Simulation summary

Within DFT (PBEsol), Sc2In3AlN6 in Pmm2 is found to have an E<sub>f</sub> of -0.75 eV per atom.

Within r²SCAN+D3(BJ), orthorhombic GaB<sub>5</sub>N<sub>3</sub>P<sub>3</sub> in Amm2 is found to have an E<sub>f</sub> of 0.02 eV per atom.

orthorhombic cadmium manganese zinc selenide CdMnZnSe<sub>3</sub> in Imm2 was studied in DFT (PBEsol) (remark: not the ground state), where its E<sub>f</sub> equals -0.47 eV per atom.

Within PET-MAD-S 1.6 (machine-learned potential), rhombohedral GaAlAsSb in R3m is found to have an E<sub>f</sub> of -0.38 eV per atom.

Within DFT-LDA, rhombohedral scandium vanadium carbide ScVC<sub>2</sub> in R-3m is found to have an E<sub>f</sub> of -0.53 eV per atom.

Within rev-vdW-DF2, trigonal PbZrNAs in P3m1 is found to have an E<sub>f</sub> of -0.52 eV per atom.

Within DFT (r2SCAN), triclinic gold aluminum platinum fluoride AuAlPt<sub>2</sub>F<sub>12</sub> in P-1 is found to have an E<sub>f</sub> of -1.94 eV per atom.

A 2D slab of GeTe was studied in SevenNet-l3i5 (machine-learned potential) (remark: doubtful: it relaxed to a cell whose proportions differ from the given one's by over 8%), where its E<sub>f</sub> equals -0.02 eV per atom.

Within MACE-MPA-0 (machine-learned potential), cubic MoHg<sub>6</sub> intermetallic in Fm-3m is found to have an E<sub>f</sub> of 0.30 eV per atom.

In the lab, WTe2 (Pmn21) shows a formation enthalpy of -38 kJ/mol (single crystal, 298.15 K, fluorine combustion calorimetry). rhombohedral tungsten telluride WTe<sub>2</sub> in R3m was studied in SevenNet-l3i5 (machine-learned potential) (remark: doubtful: it includes the strain energy of another functional's geometry), where its E<sub>f</sub> equals -0.11 eV per atom.

Within DFT (PBE), Cu2ScAlO4 in P-3m1 is found to have an E<sub>f</sub> of -2.14 eV per atom.

As measured, HfAl (Cmcm) has a formation enthalpy of -79.79 kJ/mol (direct synthesis calorimetry). Within DFT (PBE), tetragonal HfAl intermetallic in P4/mmm is found to have an E<sub>f</sub> of -0.35 eV per atom.